[revPBE] LaGe2TaO8 [I-4m2], cell parameters taken from LaSi2TaO8: calculated lowest direct band-gap energy E_dir = 3.490 eV
[HSE06] CeO2 [I41/amd]: calculated lowest direct band-gap energy E_dir = 3.493 eV [experiment: CeO2 (fluorite, Fm-3m): smallest direct gap 3.37 eV (powder, diffuse reflectance)]
[PBE0] Al3As2Sb [Cm]: calculated lowest direct band-gap energy E_dir = 2.067 eV
[HSE06@PBE] BaHgO2 [R-3m]: calculated lowest direct band-gap energy E_dir = 4.208 eV
[HSE06@PBE] WMo3S8 [Pmm2], -1% biaxial strain in the (010) plane: calculated lowest direct band-gap energy E_dir = 1.859 eV
[PBE0] S [P3221]: calculated lowest direct band-gap energy E_dir = 4.033 eV
[B3LYP] BaAl2ZrO6 [R32]: calculated lowest direct band-gap energy E_dir = 4.938 eV
[PBE] GaPO4 [C2221]: calculated lowest direct band-gap energy E_dir = 4.423 eV [experiment: GaPO4 (P3121): band gap 7.1 eV]
[LAK] InScAl2Se6 [Cm]: calculated lowest direct band-gap energy E_dir = 1.766 eV
[HSE06+D3(BJ)] CuTe2Cl, nanosheet, ε_biax = +3.6% in plane: calculated lowest direct band-gap energy E_dir = 2.164 eV
[PBEsol] LaAlO3 [P3m1]: calculated lowest direct band-gap energy E_dir = 2.641 eV [experiment: LaAlO3 (R-3c): band gap 5.6 eV (single crystal, optical measurement)]
[HSE06@PBE] AlSbO4 [C2221], under an applied pressure of 1.5 GPa: calculated lowest direct band-gap energy E_dir = 4.401 eV